Computed values

HfSnO4 (space group P-4m2) was studied in HSE06@PBE, where its theoretical lowest direct bandgap equals 3.670 eV.
ordered Sn0.5Si0.5O2 (space group C222_1) (-1% (001) biaxial strain) was studied in GGA-PBEsol, where its theoretical lowest direct bandgap equals 3.009 eV.
Measurements on unstrained O3W (P21/c) find a smallest direct gap of 3.5 eV (direct optical gap, photoelectrochemical). O3W (space group P4/nmm) (-3% (001) biaxial strain) was studied in r²SCAN, where its theoretical lowest direct bandgap equals 0.895 eV.
spinel Y2CdS4 (space group Fd-3m) (-0.5% biaxial strain in the (001) plane) was studied in HSE06@PBE, where its theoretical lowest direct bandgap equals 2.129 eV.
Within HSE06@PBE, a two-dimensional (2D) nanosheet of Mo3SSe3Te2 is found to have a theoretical lowest direct bandgap of 1.948 eV.
Within PBE0, HgI2-type Cl2Zn is found to have a theoretical lowest direct bandgap of 6.085 eV.
Within HSE, CaAl2HfO6 (space group R32) is found to have a theoretical lowest direct bandgap of 5.453 eV.
Within GW (G0W0 from PBE), CaI2 (space group Pnnm) is found to have a theoretical lowest direct bandgap of 5.786 eV.
Within HSE06@PBE, AlIn4N8Y3 (space group C222) (uniaxially strained by +4.5% along [100], zero transverse strain) is found to have a theoretical lowest direct bandgap of 1.577 eV.
Within optB86b-vdW, SeS (space group P1) (P1 order with 33% unlike pairs) is found to have a theoretical lowest direct bandgap of 1.226 eV.
Within HSE06@PBE, Mg3SSeTe (space group P3m1) is found to have a theoretical lowest direct bandgap of 2.311 eV.
In the lab, CdSnO3 (Pnma) shows a band gap of 3.0 eV (powder). Within PBE0@PBE, CdSnO3 (space group Pnma) is found to have a theoretical lowest direct bandgap of 3.169 eV.